DFT results

| Formula | Symmetry | Case | experimental value | Theory | Remark | Result |
|---|---|---|---|---|---|---|
| tetragonal MoGe2 | - | under biaxial strain of +1% in the (001) plane | - | DFT (PBEsol) | - | lowest optical phonon frequency at Γ (imaginary shown as negative) 179.8 cm⁻¹ |
| ordered WS0.5Se1.5 | P3m1, #156 | - | - | SCAN | doubtful: it includes the strain energy of another functional's geometry | formation energy per atom -0.59 eV atom⁻¹ |
| Au2PdSn3 | R-3c, #167 | - | - | SevenNet-0 (machine-learned potential) | - | shear modulus (VRH average) 7.43 GPa; Young's modulus (Voigt–Reuss–Hill average) 21.54 GPa; single-crystal elastic constant C11 77.56 GPa; single-crystal elastic constant C12 70.89 GPa; single-crystal elastic constant C13 64.41 GPa; single-crystal elastic constant C33 95.14 GPa |
| BAlAsBi | P3m1, #156 | at the lattice parameters of BAlAsSb | - | DFT (PBE) | - | lowest optical phonon frequency at Γ (imaginary shown as negative) 54.35 cm⁻¹ |
| HfZrTiN3 | P3m1, #156 | under biaxial strain of +1.5% in the (0001) plane | - | DFT (PBEsol) | - | a 3.183 Å; cell length c 7.546 Å; density ρ 9.018 g cm⁻³; average nearest-neighbor distance ⟨dNN⟩ 2.204 Å; minimum distance from Zr to its nearest neighbors 2.251 Å; longest Zr–neighbour distance in the first coordination sphere 2.299 Å |
| WC-type TaN | - | uniaxial [0001] strain of +1.2% | unstrained TaN (P-6m2): volume = 10.78 Å³/atom (diffraction) | r2SCAN meta-GGA | - | volume per atom 10.9 Å³/atom |
| HfZrGe2O8 | I-4, #82 | - | - | DFT (PBEsol) | doubtful | hole eff. mass (directional harmonic avg.) 1.412 m0 |
| ordered Ga0.8Al0.2As | Imm2, #44 | +2.25% strain along [010], no Poisson relaxation | Ga0.8Al0.2As (alloy, F-43m): band gap = 1.76 eV (film, low temperature, -400 mV bias, photocurrent onset) | PBE0@PBE | - | theoretical direct band gap 1.840 eV |
| Fe2CoPt | R3m, #160 | - | - | DFT (PBE) | - | formation energy per atom 0.02 eV atom⁻¹ |
| LuYAl2O6 | I-42m | - | - | r2SCAN meta-GGA | - | volume per atom 9.9 Å³/atom |
| PbTe | P6_3/mmc, #194 | - | PbTe (Fm-3m): volume = 33.36 Å³/atom (120 K, diffraction) | PET-OMat-S (machine-learned potential) | - | volume per atom 43.8 Å³/atom |
| AgAuSn | I4/mmm, #139 | - | - | DFT (PBEsol) | - | lowest optical phonon frequency at Γ (imaginary shown as negative) 39.33 cm⁻¹ |
| zinc-blende Si0.5Sn0.5 | - | 2 GPa | - | CHGNet 0.3.0 (machine-learned potential) | - | enthalpy relative to the I-4m2 phase -157.5 meV/atom |
| ordered Mg0.75Hg0.25F2 | Pmmm, #47 | - | - | GLLB-SC | - | theoretical direct band gap 5.721 eV |
| TiMoRu2 | P4/mmm, #123 | at the lattice parameters of TiNbRu2 | - | DFT (PBEsol) | - | D(E) averaged from about 0.2 eV below to about 0.2 eV above EF 0.873 states/eV per atom; Fermi-surface average of vF 3.399 10⁵ m/s |
| Ba2SnTiO6 | P4/mmm, #123 | - | - | DFT (PBE) | doubtful | hole eff. mass (directional harmonic avg.) 1.293 m0 |
| Li8IrO6 | R-3 | at 2.5 GPa | - | WC | - | D(E) averaged from about 0.4 eV below to about 0.4 eV above EF 0.322 states/eV per atom; degree of spin polarisation around EF -46.63 %; maximum local spin moment 0.455 μB |
| Al2AsPO8 | P222, #16 | under biaxial strain of -2.4% in the (100) plane | - | PBE+D3(BJ) | - | theoretical band gap Eg 3.58 eV |
| Na2LiF3 | P-3m1, #164 | under biaxial strain of +1% in the (0001) plane | - | PBEsol+D3(BJ) | - | E_strained − E_unstrained 0.773 meV/atom; direction-averaged in-plane stress σip (positive for tension) 1.192 GPa |
| KNaBr2 | P-3m1 | - | - | rSCAN | - | electron band mass 0.36 m0 |
| Sb2PCl2I | - | 2D sheet | - | DFT (PBEsol) | - | theoretical band gap Eg 0.95 eV |
| L10 PtPd | - | under biaxial strain of -0.5% in the (001) plane | - | vdW-DF-C09 | - | volume per atom 14.8 Å³/atom |
| Li2SbTaO6 | R3 | - | - | MACE-MPA-0+D3(BJ) (machine-learned potential) | - | lowest optical phonon frequency at Γ (imaginary shown as negative) 111.8 cm⁻¹ |
| InS | - | 2D sheet, -1.6% in-plane uniaxial strain perpendicular to the shortest lattice vector | - | PBE+D2 | doubtful | hole eff. mass (directional harmonic avg.) 4.112 m0 |